When Sb<sub>2</sub>S<sub>3</sub> in Pnma is calculated with PET-MAD-S 1.6+D3(BJ) (machine-learned potential), the atomic volume is 24.5 Å3/atom. Experimentally, it has a volume of 24.41 Å³/atom (diffraction).